| Crystal | Symmetry | System | Functional | Result | measured |
|---|---|---|---|---|---|
| Sc3Al5O12 | Ia-3d | - | Boltzmann equation in r2SCAN | ratio of the best direction's lattice thermal conductivity to the worst's at 300 K by the Boltzmann equation in r2SCAN 1.00; mean width of the phonons, as a share of their frequency, at 300 K by the Boltzmann equation in r2SCAN 2.58 %; mean lattice thermal conductivity at 300 K by the Boltzmann equation in r2SCAN 5.14 W/(m K) | - |
| PtTl | P6/mmm | (0001) surface | DFT-r2SCAN | surface energy 0.57 J/m2 | - |
| SnTa2MoSe3S3 | P3m1 | - | DFT-r2SCAN | volume 21.2 Å³/atom | - |
| zinc-blende ZnSe | F-43m | (1 1 0) face | DFT-r2SCAN | surface energy 0.43 J/m2 | surface energy 0.6 J/m² ((110) face, fracture energy, fracture experiments) |
| wurtzite-stannite Cu2ZnGeS4 | Pmn21 | - | DFT-HSE06 | calculated least direct gap 1.83 eV; calculated band gap with spin-orbit coupling 1.83 eV; density 4.31 g/cm³; energy above competing phases -14 meV/atom | smallest direct gap 2.38 eV (300 K, electrolyte electroreflectance), band gap 2.25 eV (wurtz-stannite, direct), density 4.37 g/cm³ (orthorhombic wurtz-stannite, observed) |
| PbBi4Ta2O11Te | Ima2 | (1 0 0) face | DFT-r2SCAN | ionization energy 5.54 eV | - |
| Ge2SeS | Pmc21 | - | phonons at Γ and the response to a field (r2SCAN+rVV10) | static permittivity, as AMSET was given it 19.4; polar phonon's effective energy 28 meV | - |
| CuZn | P-6m2 | - | r2SCAN+rVV10 | bulk modulus 138 GPa | CuZn (phase not stated): bulk modulus 116.2 GPa (293 K, cubic, from single-crystal elastic constants) |
| YPb3 | Pm-3m | - | DFT-r2SCAN | bulk modulus 55 GPa | - |
| Cu3ScSe3 | P-31m | temperature: 300 | Boltzmann equation in PET-MAD, on a structure that the potential relaxed and DFT didn't | mean lattice thermal conductivity at 300 K by the Boltzmann equation in a learned potential 1.30 W/(m K); lattice thermal conductivity in its best direction at 300 K by the Boltzmann equation in a learned potential 1.60 W/(m K); lattice thermal conductivity in its worst direction at 300 K by the Boltzmann equation in a learned potential 1.16 W/(m K); ratio of the best direction's lattice thermal conductivity to the worst's at 300 K by the Boltzmann equation in a learned potential 1.38; mean lattice thermal conductivity with one isotope of each element at 300 K by the Boltzmann equation in a learned potential 1.31 W/(m K); mean width of the phonons, as a share of their frequency, at 300 K by the Boltzmann equation in a learned potential 7.11 % | - |
| Nb2Co2InBi | I-42d | - | r2SCAN+rVV10 | net moment 0.00 μB/atom | - |
| HfIrSn | P-62c | - | DFT-r2SCAN | energy of formation -0.78 eV/atom | - |